Computed values

As measured, unstrained ScTe (P63/mmc) has a volume of 24.71 Å³/atom (293 K, diffraction). Calculations on ScTe (P6<sub>3</sub>/mmc, No. 194) (-0.75% biaxial strain in the (10-10) plane) with PBEsol yield an atomic volume of 24.1 Å³/atom.
Experimentally, MgTe (F-43m) at ambient pressure has a band gap of 3.5 eV (quoted in the Experimental column of Table 1). With r2SCAN, we obtain for MgTe (F-43m) (at 3 GPa) a theoretical smallest valence-to-conduction band gap at the same k-point of 3.444 eV.
With PBEsol, we obtain for Mg<sub>2</sub>Y<sub>2</sub>Pt<sub>3</sub> (R-3m, No. 166) a formation enthalpy of -0.93 eV per atom.
With MACE-MPA-0 (machine-learned potential), we obtain for IrNi12Ga3 (P4/mmm) a Hill shear modulus of 81.79 GPa, an E<sub>Hill</sub> of 214.1 GPa, a C<sub>11</sub> of 255.1 GPa, a C<sub>12</sub> of 153.3 GPa, a C<sub>13</sub> of 155.1 GPa and a C<sub>33</sub> of 244.3 GPa.
With PBEsol, we obtain for Co4Si (I4/m) (spins 120° spiral) a largest local spin magnetic moment μ<sub>spin</sub> of 0.021 μB and an electronic DOS in a window of about ±0.4 eV centered on the Fermi energy of 1.594 states/eV per atom.
Calculations on MgCu<sub>7</sub>S<sub>5</sub>Se<sub>3</sub> (P3m1, No. 156) (+1% biaxial strain in the (0001) plane) with r2SCAN yield a strain component in the direction normal to (0001) of -1.079 %.
Experiment gives RuAl (Pm-3m) a volume of 13.39 Å³/atom (diffraction). With AM05, we obtain for B2 RuAl an atomic volume of 13.2 Å³/atom.
With MACE-MPA-0 (machine-learned potential), we obtain for CrCu<sub>7</sub> (Fm-3m, No. 225) a lowest zone-center optical phonon frequency (negative if imaginary) of 86.47 cm⁻¹.
With PET-OMat-S (machine-learned potential), we obtain for Co<sub>2</sub>CuIn<sub>2</sub> (I4/mmm, No. 139) (+1.2% uniaxial strain along [100]) an atomic volume of 15.3 Å³/atom.
With PBEsol, we obtain for Sc8AsP5Te2 (Immm) a theoretical band-gap energy of 0.00 eV.
With rVV10, we obtain for COTe (R3m, No. 160) (at 0.5 GPa) a theoretical band-gap energy of 2.27 eV.
Calculations on In<sub>6</sub>GaBi (P4/mmm, No. 123) with PBEsol yield a formation enthalpy of 0.02 eV per atom.
Calculations on CuCd<sub>2</sub>GaS<sub>4</sub> (Pmn2<sub>1</sub>, No. 31) with r2SCAN yield a harmonic average of the effective mass of holes over crystal directions of 0.583 mₑ and a median ħω of optical transitions of 5.831 eV.
With r2SCAN+SOC, we obtain for MoNbS<sub>4</sub> (Pmmn, No. 59) (remark: doubtful: it includes the strain energy of another functional's geometry) a formation enthalpy of -1.10 eV per atom.
Calculations on GeCl<sub>2</sub>F<sub>3</sub>I (Cmce, No. 64) with rVV10 yield a formation enthalpy of -1.47 eV per atom.
With HSE06, we obtain for MgAgAs-type TiPtGe (+2.4% biaxial strain in the (110) plane, other dimensions held) a theoretical smallest valence-to-conduction band gap at the same k-point of 2.358 eV, a harmonic average of the effective mass of holes over crystal directions of 0.590 mₑ, an elastic strain energy of 23.58 meV atom⁻¹ and a mean biaxial stress (tension positive) of 8.551 GPa.